Calculated properties

GaBAs2 [R3m], (11-20) surface, 7.4 Å film by HSE03 → calculated minimum direct band gap 1.533 eV
Ga2TeSe [R3m], sheet, 2 layers by PBEsol+D3(BJ)+SOC → calculated minimum direct band gap 0.631 eV [expt.: GaTe0.5Se0.5 (alloy, monoclinic, C2/m): band gap = 1.8 eV (nanostructure, photoluminescence)]
Lu4S5O(100) [No. 5], d_slab = 19.6 Å by HSE06+D3(BJ) → calculated minimum direct band gap 3.630 eV
SnO (stannous oxide) [No. 57], 2D form, layer number N = 1 by HSE06@PBE → calculated minimum direct band gap 3.117 eV [expt.: bulk SnO (P4/nmm): smallest direct gap = 2.27 eV]
HfMoFe2Sb2 [R3m] by DFT-PBE → calculated minimum direct band gap 0.441 eV
AlTaO4 (aluminium tantalate) [No. 12], (100) facet, d_slab = 17.4 Å by DFT-PBEsol → calculated minimum direct band gap 3.829 eV
PbSe (lead(II) selenide) [No. 63], 2D form, layer number N = 1 by DFT-PBE → calculated minimum direct band gap 1.304 eV [expt.: bulk PbSe (rocksalt, Fm-3m): smallest direct gap = 0.29 eV (300 K, direct)]
CdZnSSe(11-20) [No. 156], d_slab = 8.2 Å by revPBE → calculated minimum direct band gap 1.985 eV [expt.: Cd0.5Zn0.5S0.5Se0.5 (wurtzite, P63mc): band gap = 2.45 eV (film, 300 K, optical transmission)]
HfO2 (hafnia), (100) slab, ≈9-Å-thick layer by DFT (LDA) → calculated minimum direct band gap 3.259 eV
KInTe2(101) [No. 140], d_slab = 5.7 Å by DFT-PBE → calculated minimum direct band gap 1.901 eV
zinc-blende gallium(III) nitride(110), d_slab = 11.3 Å by PBE0@PBE → calculated minimum direct band gap 3.292 eV [expt.: bulk GaN (zincblende, F-43m): band gap = 3.3 eV (0 K)]
cubic BaCl2 [Fm-3m], (111) surface, 8.5 Å film by DFT-PBEsol → calculated minimum direct band gap 5.597 eV
ZrSiC2(11-20) [No. 186], d_slab = 8.2 Å by DFT-PBE (remark: doubtful: the cells may differ in a second way, such as a distortion that only some of them made, so their differences needn't come from the stated change) → calculated minimum direct band gap 0.996 eV
vacancy-ordered double perovskite cesium hexachloroplumbate(IV) [No. 225] by PBE0@PBE → calculated minimum direct band gap 3.276 eV
Cu2SnS3 [Cc], (010) surface, 17.1 Å film by SCAN → calculated minimum direct band gap 0.152 eV
Zn2SeTe [P3m1], (11-20) surface, 8.4 Å film by HSE06@PBE → calculated minimum direct band gap 2.618 eV [expt.: bulk ZnSe0.5Te0.5 (alloy, F-43m): band gap = 2.12 eV]